{"compound": "Ag2CuSn (100) surface", "space_group": "Pmmn", "system": "4.7 Å film", "method": "RPBE", "WF [eV]": 4.10}
{"compound": "Cd2SSe", "space_group": "R-3m", "system": "(11-20) surface, 6.0 Å film", "method": "PBE", "WF [eV]": 5.03}
{"compound": "InSb3Te6", "system": "bismuth substitutional on tellurium (Bi_Te) (site 5 of 6) in a sheet, 1 in 12", "method": "PBEsol", "remark": "doubtful", "WF [eV]": 4.60}
{"compound": "α-titanium nitride iodide", "space_group": "Pmmn", "system": "free-standing 2D crystal, 2 layers", "method": "PBE+rVV10L", "remark": "doubtful: the k-mesh, or the interpolation on it, may be too coarse", "WF [eV]": 5.33}
{"compound": "NaCl-type scandium monosulphide (110) surface", "system": "9.1 Å film", "method": "r2SCAN+rVV10", "WF [eV]": 3.01}
{"compound": "dinickel silicide (Ni2Si)", "space_group": "Pnma", "system": "(100) slab, 9.8 Å film", "method": "PBEsol", "WF [eV]": 4.75, "expt.": "Ni2Si (Pnma): work function = 4.79 eV (polycrystal)"}
{"compound": "titanium monoaluminide (TiAl)", "space_group": "C2/m", "system": "(001) slab, 17.3 Å film", "method": "LDA", "WF [eV]": 3.90}
{"compound": "TiP-type HfP", "space_group": "P63/mmc", "system": "(11-20) surface, 3.6 Å film", "method": "r2SCAN", "WF [eV]": 4.65}
{"compound": "WMoN2", "space_group": "Pnnm", "system": "(100) surface, 9.8 Å film", "method": "PBEsol", "WF [eV]": 4.37}
{"compound": "L10 MnGa (110) surface", "space_group": "P4/mmm", "system": "3.8 Å film", "method": "PBE", "WF [eV]": 4.34}
{"compound": "VCoSi", "space_group": "F-43m", "system": "(110) surface, 7.6 Å film", "method": "PBEsol", "WF [eV]": 4.49}
{"compound": "MnFe2Ni (110) surface", "space_group": "P4/mmm", "system": "3.4 Å film", "method": "LDA", "WF [eV]": 4.94}
{"compound": "B2 TiZn", "space_group": "Pm-3m", "system": "(110) surface, 13.1 Å film", "method": "PBE", "WF [eV]": 3.90}
{"compound": "L10 PtZn", "space_group": "P4/mmm", "system": "(110) surface, 8.1 Å film", "method": "LDA", "WF [eV]": 4.86}
{"compound": "indium monoantimonide (InSb)", "system": "film, in (100) orientation,, about 12 Å thick, with P for the outermost Sb", "method": "r2SCAN", "WF [eV]": 4.86}
{"compound": "VPtNi (010) surface", "space_group": "Imm2", "system": "9.1 Å film", "method": "PBE", "WF [eV]": 4.56}
{"compound": "H2FeO2", "space_group": "P-3m1", "system": "free-standing 2D crystal, 2 layers", "method": "rev-vdW-DF2", "WF [eV]": 2.10}
{"compound": "palladium diselenide (PdSe2)", "space_group": "Pa-3", "system": "(110) slab, 9.0 Å film", "method": "optB88-vdW", "WF [eV]": 5.08, "expt.": "PdSe2 (puckered pentagonal layered, Pbca): work function = 4.88 eV (film, 20 layers, Kelvin probe force microscopy)"}
{"compound": "YPtGa (10-10) surface", "space_group": "P-62m", "system": "12.6 Å film", "method": "r2SCAN", "WF [eV]": 3.35}
{"compound": "rock-salt aluminium arsenide (001) surface", "space_group": "Fm-3m", "system": "13.1 Å film", "method": "PBEsol", "WF [eV]": 4.76}
{"compound": "niobium(IV) sulfide (NbS2)", "system": "free-standing 2D crystal", "method": "optB88-vdW", "WF [eV]": 6.37}
{"compound": "ZrCuSiAs (100) surface", "space_group": "P4/nmm", "system": "7.3 Å film", "method": "LDA", "WF [eV]": 4.83}
{"compound": "2H-vanadium(IV) telluride", "system": "free-standing 2D crystal, 4 layers", "method": "rev-vdW-DF2", "WF [eV]": 5.19, "expt.": "VTe2 (P-3m1): work function = 4.7 eV (film, 1 layer, (001) face, 300 K, synchrotron photoemission)"}
{"compound": "L10 AuCu", "space_group": "P4/mmm", "system": "(110) surface, 6.2 Å film", "method": "PBE", "WF [eV]": 4.88}